Formula & Space group & Case & observed & Functional & Remark & Result \\
\hline
trigonal KGeO6I(11-20) surface & #149 & 7.6 Å film & - & GGA-PBEsol & - & γ_surf 0.93 J/m² \\
monoclinic ordered Ga2Se1.5Te1.5 & #8 & - & - & r²SCAN & - & volume 29.1 Å3/atom \\
Mg3RhIn3 & P63/mmc & Ga substituting for In, 1 in 12 & - & PET-MAD-S 1.6 (machine-learned potential) & - & substitution energy 0.16 eV \\
tetragonal YCu2Si2(100) surface & #139 & 3.9 Å film & - & HSE & - & average DOS within approximately ±0.2 eV of the Fermi level 0.222 states/eV per atom \\
monoclinic ordered In0.625Al0.375As & #8 & Fe-on-Al substitution (site 2 of 3), 1 in 6 & - & r²SCAN0 & - & calculated maximum gap around the Fermi energy 1.758 eV; calculated HOMO-LUMO energy gap ΔEHL 1.758 eV; total magnetic moment per cell 5 μB; highest spin magnetic moment among all atomic sites 3.933 μB \\
trigonal CdCo2F6(10-10) surface & #162 & 17.9 Å film & - & r²SCAN & doubtful: the cells may be in different spin or electronic states, so their differences needn't come from the stated change & conduction band minimum below the vacuum level 3.79 eV \\
Ge4SSe3 & - & Ga substituting for Ge (site 3 of 4) in a sheet, 1 in 16 & - & GGA-PBEsol & doubtful & total magnetic moment per cell 0.500 μB; highest spin magnetic moment among all atomic sites 0.109 μB \\
tetragonal NbW2Ge2Si4(110) surface & #107 & 6.9 Å film & - & r²SCAN & - & average DOS within approximately ±0.2 eV of the Fermi level 0.628 states/eV per atom \\
Sr5Ca2 & C2/m & Ba substituting for Ca, 1 in 8 & - & r²SCAN & - & cell parameter a 13.35 angstrom; b lattice parameter 5.945 angstrom; lattice parameter c 9.518 angstrom; average distance from the impurity site to the 12 nearest atoms 4.297 angstrom; per-atom volume change ΔV/V0 1.499 % \\
tetragonal Mg2Zn5CdSe8 & #119 & far pair & - & MS0 & doubtful: it includes the strain energy of another functional's geometry & E_int of the pair (< 0 for attraction) -0.089 eV \\
hexagonal RhAl2(10-10) surface & #189 & 12.3 Å film & - & optB88-vdW & doubtful: it includes the strain energy of another functional's geometry & γ_surf 1.74 J/m² \\
monoclinic La3GeSe2 & #12 & Si-on-Ge substitution, 1 in 5 & - & r²SCAN & - & cell parameter a 7.555 angstrom; b lattice parameter 13.13 angstrom; lattice parameter c 4.379 angstrom; average distance from the impurity site to the 6 nearest atoms 3.042 angstrom; per-atom volume change ΔV/V0 -0.050 % \\
tetragonal Ti8Al(001) surface & #139 & 5.9 Å film & - & HSE03 & doubtful: it includes the strain energy of another functional's geometry & γ_surf 1.86 J/m² \\
rhombohedral ordered Sc0.5Ga0.5N & #166 & - & - & HSE & - & calculated maximum gap around the Fermi energy 2.623 eV; calculated HOMO-LUMO energy gap ΔEHL 2.623 eV \\
titanium orthosilicate & - & (010) slab, about 9 Å thick (on the ordered crystal's own axes), with S for the outermost O & - & HSE & - & calculated electronic band gap 1.58 eV \\
Mg3Y2Cu & R-3m & Lu substituting for Y, 1 in 8 & - & HSE & - & average DOS within approximately ±0.4 eV of the Fermi level 0.666 states/eV per atom \\
monoclinic Cs4NiO4 & #12 & - & - & optPBE-vdW & - & average DOS within approximately ±0.4 eV of the Fermi level 0.662 states/eV per atom; spin polarization near the Fermi level -76.61 %; highest spin magnetic moment among all atomic sites 0.851 μB \\
tetragonal Mg8In & #139 & neutral vacancy on the Mg sublattice (next to 2 In and 10 Mg), 27-atom cell & - & r²SCAN & - & average DOS within approximately ±0.4 eV of the Fermi level 0.403 states/eV per atom \\
monoclinic VH4O2I2 & #12 & - & - & DD-r²SCANH & - & magnetic moment 0.33 μB/atom \\
triclinic calcium carbonate(001) surface & #2 & 18.7 Å film & - & GGA-PBEsol & - & ionization potential 6.02 eV \\
hexagonal PtAg3 & #187 & Pd-on-Pt substitution, 1 in 9 & - & vdW-DF2 & doubtful: it includes the strain energy of another functional's geometry & substitution energy -0.08 eV \\
BaPt2Zn4 & - & (100) slab, about 8 Å thick (on the ordered crystal's own axes), with Ga for the outermost Zn & - & GGA-PBEsol & - & average nearest-neighbor distance 2.591 angstrom; vertical height h between the lowest and highest atoms 8.491 angstrom; separation between a replacement atom and the closest atom in the rest of the thin film 2.418 angstrom \\
trigonal SrRh2O6 & #162 & neutral vacancy on the O sublattice, 27-atom cell & - & HSE & - & total magnetic moment per cell 6 μB; highest spin magnetic moment among all atomic sites 1.021 μB \\
L10 AuCu & #123 & Er-on-Au substitution, 1 in 16 & - & GGA-PBEsol & doubtful & substitution energy -0.66 eV \\
modified-fluorite ruthenium oxide & - & Br-on-O substitution, 1 in 16 & - & HSE & - & substitution energy 4.50 eV \\
monoclinic BaV3O8 & #11 & Cl-on-O substitution (site 6 of 6), 6.25% Cl & - & PBEsol+DMFT & - & maximum PM-phase persistent d-shell moment 0.959 μB; largest instantaneous d-shell magnetic moment 1.614 μB \\
monoclinic Zr5NO2(100) surface & #15 & 10.1 Å film & - & r²SCAN & - & average DOS within approximately ±0.2 eV of the Fermi level 0.821 states/eV per atom \\
post-perovskite calcium metastannate(110) surface & - & 12.0 Å film & - & r²SCAN+D3(BJ)-ATM & - & calculated lowest direct bandgap 2.194 eV \\
α-PbO2-type germanium oxide & #60 & vanadium-on-Ge substitution, 1 in 8 & - & vdW-DF2 & - & total magnetic moment per cell 0.969 μB; highest spin magnetic moment among all atomic sites 0.891 μB \\
SrSnO3 & Cmcm & (110) surface, 9.2 Å film & SrSnO3 (Pnma): ionisation energy = 7.923 eV (film, 11 nm, in situ UPS) & AM05 & - & ionization potential 4.57 eV \\
AgNi2AsO6 & R3 & neutral As vacancy, 40-atom cell & - & MS1 & - & total magnetic moment per cell 9 μB; highest spin magnetic moment among all atomic sites 1.654 μB \\
Sn3GeSi6 & Cm & neutral Sn vacancy (site 3 of 3), 30-atom cell & - & LAK & - & average DOS within approximately ±0.4 eV of the Fermi level 0.150 states/eV per atom \\